First-principles data

Task: estimate the DFT-PBEsol result for the cadmium tin selenide CdSnSe2 (space group P4/mmm, tetragonal) (fixed PbSnSe2 cell).
Answer: calculated band gap E_g 0.0 eV

Task: estimate the r²SCAN+D3(BJ)-ATM result for the magnesium lanthanum hafnium oxide MgLa2HfO6 (space group C2/m, monoclinic).
Answer: calculated band gap E_g 4.7 eV

Task: estimate the DFT-HSE06 result for intermetallic SrLaAu4 (space group Cmmm, orthorhombic).
Answer: calculated band gap E_g 0.0 eV

Q: What does vdW-DF2 give for LiCuInAlS4 (space group I-4)?
A: The calculated band gap E_g is 1.1 eV.

Q: What does DFT-PBEsol give for the potassium silver carbide KAgC2 (space group P4/mmm, tetragonal) (remark: doubtful: it relaxed to a cell whose proportions differ from the given one's by over 8%)?
A: The calculated band gap E_g is 2.2 eV.

Q: What does DFT-HSE06 give for SrMoF6 (space group C2/m) (-0.75% biaxial strain in the (100) plane) (remark: doubtful)?
A: The calculated band gap E_g is 2.2 eV.

Task: estimate the TPSSh result for S (space group Cmcm, orthorhombic) (at a pressure of 6 GPa).
Answer: calculated band gap E_g 1.2 eV
In the lab, S (Fddd) at ambient pressure shows a band gap of 2.65 eV (298 K).

Q: What does DFT (LDA) give for the potassium magnesium tin selenide K2MgSnSe4 (space group I-4, tetragonal)?
A: The calculated band gap E_g is 1.8 eV.

Q: What does LC-ωPBE give for intermetallic LiNbPtCd (space group F-43m, cubic)?
A: The calculated band gap E_g is 5.1 eV.

Q: What does r²SCAN+SOC give for intermetallic W3Mn (space group Fm-3m, cubic)?
A: The calculated band gap E_g is 0.0 eV.

Q: What does CAM-B3LYP give for InGa2BSb3P (space group Cm) (-1% biaxial strain in the (010) plane)?
A: The calculated band gap E_g is 2.2 eV.

Task: estimate the rVV10 result for BiSCl (space group P21/m).
Answer: calculated band gap E_g 1.2 eV
In experiments on BiSCl (Pnma), the band gap is 1.89 eV (experimental value quoted from Springer Materials).